Calculated properties

Experimentally, Au5Sn (R32) has a volume of 17.88 Å³/atom (diffraction). According to r2SCAN meta-GGA, rhombohedral Au5Sn in R32, #155 (remark: doubtful: the k-mesh, or the interpolation on it, may be too coarse) has a volume per atom of 18.4 Å³ per atom. At the r2SCAN meta-GGA level, Sr2CoB2O6 in P21/c shows a net magnetization of 0.00 μB per atom. At the TPSS level, CsAlSTe in Pmm2 (remark: doubtful: it includes the strain energy of another functional's geometry) shows an enthalpy of formation of -0.85 eV/atom. According to DFT-LDA, Mn2AsBr in P3m1 (at 2 GPa) (remark: doubtful: it relaxed to a cell whose proportions differ from the given one's by over 8%) has a net magnetization of 0.00 μB per atom. According to MACE-MPA-0 (machine-learned potential), tetragonal Pb2HfRuO6 in P4/mmm, #123 has a frequency of the lowest Γ-point optical mode (negative values denote imaginary frequencies) of -92.42 cm^-1. At the PW91 level, Mo3Fe3Sn2 in R-3m shows a DOS near EF (about ±0.2 eV) of 0.778 states/eV per atom, a spin polarisation in the vicinity of the Fermi level of 20.81 % and a maximum local spin moment of 2.253 Bohr magnetons. At the optB88-vdW level, Sc2TeSe in P3m1 (-2.25% uniaxial strain along [1-100]) shows a DOS near EF (about ±0.4 eV) of 0.598 states/eV per atom. At the GGA-PBE level, SnSi3Ge4 in P-43m shows a Hill-averaged shear modulus GH of 47.81 GPa, an isotropic Young's modulus in the Voigt–Reuss–Hill (VRH) scheme of 115.0 GPa, an elastic stiffness c11 of 113.0 GPa, an elastic stiffness c12 of 40.31 GPa and an elastic stiffness c44 of 57.46 GPa. According to GGA-PBEsol, monoclinic CoAu2Cu in C2/m, #12 (at 3 GPa) has a volume per atom of 14.3 Å³ per atom. According to GFN1-xTB (tight binding), hexagonal WZrS4 in P-6m2, #187 (remark: doubtful: it relaxed to a cell whose proportions differ from the given one's by over 8%) has an elastic stiffness c33 of 78.67 GPa and an elastic stiffness c44 of 9.02 GPa. At the MACE-MPA-0+D3(BJ) (machine-learned potential) level, Sr2HfZrO6 in C2/m shows a volume per atom of 13.9 Å³ per atom. According to MACE-MPA-0 (machine-learned potential), tetragonal PbSnZr2O6 in P4/mmm, #123 (remark: without LO-TO splitting) has a highest Γ-point phonon frequency of 736 cm^-1. According to Tersoff (force field), cristobalite SiO2 in P41212, #92 (+3% biaxial strain in the (110) plane) has a strain energy of 6.099 meV/atom and a mean biaxial stress (tension positive) of 2.153 GPa. At the GGA-PBEsol level, trigonal In3PAsSb in P3m1, #156 (+4.5% shear strain between [1-100] and [0001]) shows an average distance from each atom to its closest neighbor of 2.627 Å, a minimum first-shell coordination distance d_min of In of 2.548 Å and a longest In bond length in the first coordination shell of 2.825 Å. According to PBE0@PBE, orthorhombic Pb4S2SeTe in Pmm2, #25 (at 1 GPa) has a calculated min. direct gap of 1.198 eV. According to GGA-PBEsol, rhombohedral HgMnSSe in R3m, #160 has a net magnetization of 0.00 μB per atom. According to MACE-MPA-0 (machine-learned potential), MnFe3Pt2Pd2 in Pmmm (-1.2% uniaxial strain along [100]) has a strain energy of 0.711 meV/atom and an axial stress under uniaxial loading (tensile positive) of -1.282 GPa. According to rev-vdW-DF2, monoclinic ZrI4 in P2/c, #13 has a volume per atom of 40.4 Å³ per atom. At the PW91 level, rhombohedral MgZn4Se3Te2 in R3m, #160 (on the lattice of MgCd4Se3Te2) (remark: doubtful: the gap is so narrow that the bands may be inverted) shows a hole effective mass (harmonic mean over directions) of 0.194 m_e. According to GGA-PBE, monoclinic AlScTa2O8 in P2, #3 has a calculated E_gap of 3.51 eV. According to PET-MAD-S 1.6 (machine-learned potential), hexagonal LuH3O3 in P63, #173 (+3% biaxial strain in the (11-20) plane) has a volume per atom of 8.4 Å³ per atom. According to GGA-PBE, ZnZrO3 in R3c has an enthalpy of formation of -2.56 eV/atom. According to GGA-PBE, orthorhombic ordered In0.2Ga0.8P in Imm2, #44 (+4.5% uniaxial strain along [100], other dimensions held) has an effective mass of electrons of 0.07 m_e. At the WC level, cubic RbCdF3 in Pm-3m, #221 (-1.5% biaxial strain in the (110) plane) shows an effective mass of electrons of 0.42 m_e. At the GGA-PBE level, CsPbBrCl2 perovskite in P4/mmm, #123 shows a volume per atom of 39.5 Å³ per atom. At the PBE+U level, NaTi4Co3O12 in Immm shows a net magnetization of 0.10 μB per atom. At the PBE+D3(BJ) level, orthorhombic ordered W0.25Mo0.75S2 in Imm2, #44 (-1% biaxial strain in the (010) plane) shows a calculated E_gap of 0.82 eV. According to GGA-PBEsol, cubic TiCo in Pm-3m, #221 (-4.5% biaxial strain in the (001) plane) (remark: doubtful; without LO-TO splitting) has a highest Γ-point phonon frequency of 239 cm^-1. At the AM05 level, rhombohedral Ti7NbC4 in R3m, #160 (+2.4% biaxial strain in the (10-10) plane) shows a DOS near EF (about ±0.4 eV) of 0.578 states/eV per atom. According to DFT-LDA, an isolated sheet of Cd2ZnCl6 (+3.6% biaxial strain in its plane) has an average distance from each atom to its closest neighbor of 2.490 Å, a vertical distance between the top and bottom atoms of 2.667 Å, a minimum first-shell coordination distance d_min of Cl of 2.454 Å and a longest Cl bond length in the first coordination shell of 2.614 Å. According to GGA-PBEsol, sellaite (MgF2) (-1.2% biaxial strain in the (001) plane) has a strain along the (001) plane normal of 0.800 %. According to GFN1-xTB (tight binding), CuPt-ordered GaAlAs2 in R3m (at 1 GPa) has a frequency of the lowest Γ-point optical mode (negative values denote imaginary frequencies) of 41.43 cm^-1.